Simulation summary

Na3B7O12 (space group P-1, No. 2) was studied in r²SCAN shifted to the HSE06 gap, where its n∞ equals 1.52, its ε_inf equals 2.31, its refractive index at 589 nm equals 1.53, its birefringence Δn at long wavelengths equals 0.044, its double refraction for 589 nm light equals 0.045 and its νd equals 84. gamma-magnesium orthogermanate was studied in r²SCAN shifted to the HSE06 gap, where its n∞ equals 1.74, its ε_inf equals 3.03, its refractive index at 589 nm equals 1.76, its νd equals 55, its direct absorption onset at α = 1 μm⁻¹ equals 5.23 eV and its calculated absorption onset energy minus bandgap equals 0.01 eV. As measured, it has a refractive index of 1.769 (powder, at 589 nm, grain immersion in white light). Within r²SCAN+rVV10 shifted to the HSE06 gap, C9H10NO12Tb (space group P-1, No. 2) is found to have a n∞ of 1.69, an ε_inf of 2.84, a refractive index at 589 nm of 1.72, a birefringence Δn at long wavelengths of 0.198, a double refraction for 589 nm light of 0.223 and a νd of 31. Within r²SCAN+rVV10 shifted to the HSE06 gap, PbY2At2 (space group R-3m, No. 166) is found to have a n∞ of 3.42, an ε_inf of 11.7, a refractive index at 589 nm of 2.57, a birefringence Δn at long wavelengths of 0.649, a double refraction for 589 nm light of 1.689 and a direct absorption onset at α = 1 μm⁻¹ of 1.02 eV.